Simulation summary

LAK run on tetragonal Pt-Sn compound Pt4Sn (I4/m, no. 87) finished: theoretical band gap = 0.00 eV
WC run on hexagonal Al-Cd compound AlCd (P-6m2, no. 187), 1:1 superlattice finished: theoretical band gap = 0.00 eV
DFT-HSE06 run on orthorhombic Ir-Au-Zn compound Ir2AuZn3 (Cmmm, no. 65) finished: theoretical band gap = 0.00 eV
optPBE-vdW run on rhombohedral barium hexafluorostannate (R-3m, no. 166) finished: theoretical band gap = 4.80 eV
DFT-HSE06 run on rhombohedral silver aluminum sulfide (R-3m, no. 166) finished: theoretical band gap = 2.68 eV [measured: AgAlS2 (I-42d): band gap = 3.13 eV (single crystal, room-temperature gap)]
DFT-PBEsol run on Zr2NbCo2 (Immm), +2.4% biaxial strain in the (001) plane finished: theoretical band gap = 0.00 eV
DFT-HSE06 run on hexagonal Y-Ag-Al compound YAgAl (P-62m, no. 189), constrained to the YCuAl lattice finished: theoretical band gap = 0.00 eV
DFT-HSE06 run on SnSi3 (R3m) finished: theoretical band gap = 0.69 eV
HISS run on monoclinic SrRuO4F (C2/m, no. 12), constrained to the CaRuO4F lattice (remark: doubtful) finished: theoretical band gap = 2.17 eV
DFT-r2SCAN run on monoclinic Au-Zn-Ag compound Au10ZnAg (C2/m, no. 12) finished: theoretical band gap = 0.00 eV
DFT-HSE06 run on rhombohedral AuSiAs (R3m, no. 160) finished: theoretical band gap = 1.33 eV
DFT-r2SCAN run on ZnCdSSe (Cm), at 1.5 GPa finished: theoretical band gap = 1.65 eV [measured: Cd0.5Zn0.5S0.5Se0.5 (wurtzite, P63mc): band gap = 2.45 eV (film, 300 K, optical transmission)]